Calculated properties

ordered W$_{0.5}$Mo$_{0.5}$SeS [#156] by r²SCAN+rVV10 → calculated band-gap energy 0.58 eV; vs measured: W0.5Mo0.5SeS (alloy, P63/mmc): optical gap 1.74 eV (nanostructure, UV-Vis absorbance)